PET-OMat-S (machine-learned potential) run on WTi3Si2Ge2 (Pm) finished: GH = 57.22 GPa, VRH-averaged elastic modulus E = 151.7 GPa, Poisson's ratio νH in the Hill approximation = 0.326, longitudinal wave velocity of the polycrystalline aggregate = 5.593 km s⁻¹, transverse acoustic velocity vT in polycrystalline form = 2.845 km s⁻¹, elastic Debye temperature θD = 380.5 K
SevenNet-l3i5 (machine-learned potential) run on Ca2CdZnSe4 (P4/mmm) finished: GH = 26.55 GPa, VRH-averaged elastic modulus E = 68.50 GPa, elastic stiffness coefficient c11 = 95.29 GPa, elastic stiffness coefficient c12 = 34.49 GPa, elastic stiffness coefficient c13 = 32.84 GPa, elastic stiffness coefficient c33 = 98.72 GPa
r²SCAN run on CdZn5Te6 (P3m1) finished: GH = 22.05 GPa, VRH-averaged elastic modulus E = 57.26 GPa, elastic stiffness coefficient c11 = 77.91 GPa, elastic stiffness coefficient c12 = 34.63 GPa, elastic stiffness coefficient c13 = 26.09 GPa
CHGNet 0.3.0 (machine-learned potential) run on TaSTe (F-43m) (remark: doubtful: the cell is unstable against strain in DFT) finished: GH = 4.54 GPa, VRH-averaged elastic modulus E = 12.78 GPa, elastic stiffness coefficient c11 = 28.16 GPa, elastic stiffness coefficient c12 = 20.86 GPa, elastic stiffness coefficient c44 = 5.25 GPa, Poisson's ratio νH in the Hill approximation = 0.408
PET-OMat-S (machine-learned potential) run on ordered Zr0.5Ti0.5H (Pmm2) finished: GH = 22.15 GPa, VRH-averaged elastic modulus E = 62.37 GPa
GGA-PBE run on Sn4C3Ge (P-43m) finished: GH = 54.33 GPa, VRH-averaged elastic modulus E = 135.7 GPa, elastic stiffness coefficient c11 = 142.6 GPa, elastic stiffness coefficient c12 = 63.73 GPa, elastic stiffness coefficient c44 = 67.36 GPa, Poisson's ratio νH in the Hill approximation = 0.249
SevenNet-0 (machine-learned potential) run on IrIn6Si2O8 (Fm-3m) finished: GH = 21.94 GPa, VRH-averaged elastic modulus E = 60.72 GPa, elastic stiffness coefficient c11 = 119.6 GPa, elastic stiffness coefficient c12 = 70.96 GPa, elastic stiffness coefficient c44 = 20.49 GPa, Poisson's ratio νH in the Hill approximation = 0.384
MACE-MPA-0 (machine-learned potential) run on Cd2MoC2 (Imm2) finished: GH = 20.60 GPa, VRH-averaged elastic modulus E = 56.69 GPa, Poisson's ratio νH in the Hill approximation = 0.376, longitudinal wave velocity of the polycrystalline aggregate = 4.114 km s⁻¹, transverse acoustic velocity vT in polycrystalline form = 1.832 km s⁻¹, elastic Debye temperature θD = 232.0 K
MACE-MPA-0 (machine-learned potential) run on Mo3Ni (Pm-3m) finished: GH = 59.53 GPa, VRH-averaged elastic modulus E = 165.7 GPa, elastic stiffness coefficient c11 = 302.3 GPa, elastic stiffness coefficient c12 = 230.5 GPa, elastic stiffness coefficient c44 = 83.57 GPa, Poisson's ratio νH in the Hill approximation = 0.392
DFT-LDA run on MgBr2 (R-3m) finished: GH = 12.93 GPa, VRH-averaged elastic modulus E = 33.04 GPa, elastic stiffness coefficient c11 = 64.09 GPa, elastic stiffness coefficient c12 = 18.55 GPa, elastic stiffness coefficient c13 = 11.15 GPa
SevenNet-l3i5 (machine-learned potential) run on cubic AlP finished: GH = 41.53 GPa, VRH-averaged elastic modulus E = 107.3 GPa, elastic stiffness coefficient c11 = 120.3 GPa, elastic stiffness coefficient c12 = 68.92 GPa, elastic stiffness coefficient c44 = 57.26 GPa, Poisson's ratio νH in the Hill approximation = 0.292
PET-OMat-S (machine-learned potential) run on ordered Ta0.5Nb0.5N (Pm) finished: GH = 168.6 GPa, VRH-averaged elastic modulus E = 424.2 GPa, Poisson's ratio νH in the Hill approximation = 0.258, longitudinal wave velocity of the polycrystalline aggregate = 6.943 km s⁻¹, transverse acoustic velocity vT in polycrystalline form = 3.965 km s⁻¹, elastic Debye temperature θD = 578.0 K
PET-OMat-S (machine-learned potential) run on Mn2Fe5Pt (Amm2) finished: GH = 63.22 GPa, VRH-averaged elastic modulus E = 169.4 GPa
Tersoff (force field) run on wurtzite Si0.5Ge0.5 (P63mc) finished: GH = 56.95 GPa, VRH-averaged elastic modulus E = 140.0 GPa, total energy with respect to the Pmma structure = 1.65 meV atom⁻¹, Poisson's ratio νH in the Hill approximation = 0.230, calculated Vickers hardness (empirical relation) = 8.599 GPa, longitudinal wave velocity of the polycrystalline aggregate = 6.424 km s⁻¹
GGA-PBEsol run on LaAgO2 (R-3m) finished: GH = 24.74 GPa, VRH-averaged elastic modulus E = 68.68 GPa, elastic stiffness coefficient c11 = 153.8 GPa, elastic stiffness coefficient c12 = 65.87 GPa, elastic stiffness coefficient c13 = 72.55 GPa
PET-OMAD-S+D3(BJ) (machine-learned potential) run on Al3SbAs2 (P3m1) finished: GH = 32.18 GPa, VRH-averaged elastic modulus E = 82.71 GPa, elastic stiffness coefficient c11 = 111.0 GPa, elastic stiffness coefficient c12 = 41.46 GPa, elastic stiffness coefficient c13 = 36.76 GPa, elastic stiffness coefficient c33 = 125.5 GPa
r²SCAN run on cubic HgTe (F-43m) finished: GH = 13.78 GPa, VRH-averaged elastic modulus E = 37.09 GPa, elastic stiffness coefficient c11 = 50.22 GPa, elastic stiffness coefficient c12 = 34.84 GPa, elastic stiffness coefficient c44 = 20.37 GPa, Poisson's ratio νH in the Hill approximation = 0.345 [measured: shear modulus 14.7 GPa, Young's modulus 39.4 GPa (290 K, Hill average from single-crystal stiffnesses), C11 54.8 GPa (zincblende, 290 K), C12 35.8 GPa (zincblende, 300 K), C44 21.16 GPa (single crystal, 290 K, ultrasonic), Poisson's ratio 0.344 (isotropic average of measured elastic constants)]
MACE-MPA-0 (machine-learned potential) run on NaFeNb2O6 (P4/mmm) finished: GH = 77.28 GPa, VRH-averaged elastic modulus E = 203.1 GPa, elastic stiffness coefficient c11 = 366.2 GPa, elastic stiffness coefficient c12 = 96.07 GPa, elastic stiffness coefficient c13 = 88.10 GPa, elastic stiffness coefficient c33 = 362.5 GPa
PET-OMat-S (machine-learned potential) run on Ir2Pd4Ge2Si (Pm) finished: GH = 41.69 GPa, VRH-averaged elastic modulus E = 115.1 GPa
MACE-MPA-0 (machine-learned potential) run on KLaSn2O6 (Pmm2) finished: GH = 81.99 GPa, VRH-averaged elastic modulus E = 207.5 GPa, Poisson's ratio νH in the Hill approximation = 0.266, longitudinal wave velocity of the polycrystalline aggregate = 6.464 km s⁻¹, transverse acoustic velocity vT in polycrystalline form = 3.652 km s⁻¹, elastic Debye temperature θD = 504.0 K
r²SCAN run on rock salt SnTe finished: GH = 30.47 GPa, VRH-averaged elastic modulus E = 74.37 GPa, elastic stiffness coefficient c11 = 127.5 GPa, elastic stiffness coefficient c12 = 2.79 GPa, elastic stiffness coefficient c44 = 18.02 GPa, Poisson's ratio νH in the Hill approximation = 0.221 [measured: shear modulus 20.8 GPa (isotropic average of measured elastic constants), Young's modulus 51.2 GPa (ultrasonic pulse echo), C11 112.5 GPa (298 K), C12 7.5 GPa (298 K), C44 9.7 GPa (single crystal), Poisson's ratio 0.267 (isotropic average of measured elastic constants)]
PET-OMat-S (machine-learned potential) run on NbMoCo6 (P4/mmm) finished: GH = 116.9 GPa, VRH-averaged elastic modulus E = 296.8 GPa, elastic stiffness coefficient c11 = 319.1 GPa, elastic stiffness coefficient c12 = 165.1 GPa, elastic stiffness coefficient c13 = 161.5 GPa, elastic stiffness coefficient c33 = 321.3 GPa
PET-OMat-S (machine-learned potential) run on NiW (Pmm2) finished: GH = 74.17 GPa, VRH-averaged elastic modulus E = 202.0 GPa, Poisson's ratio νH in the Hill approximation = 0.362, longitudinal wave velocity of the polycrystalline aggregate = 4.792 km s⁻¹, transverse acoustic velocity vT in polycrystalline form = 2.229 km s⁻¹, elastic Debye temperature θD = 313.9 K
SevenNet-0 (machine-learned potential) run on RuPdTi2Ge4 (Pm) finished: GH = 33.06 GPa, VRH-averaged elastic modulus E = 91.76 GPa, Poisson's ratio νH in the Hill approximation = 0.388, longitudinal wave velocity of the polycrystalline aggregate = 4.875 km s⁻¹, transverse acoustic velocity vT in polycrystalline form = 2.086 km s⁻¹, elastic Debye temperature θD = 277.2 K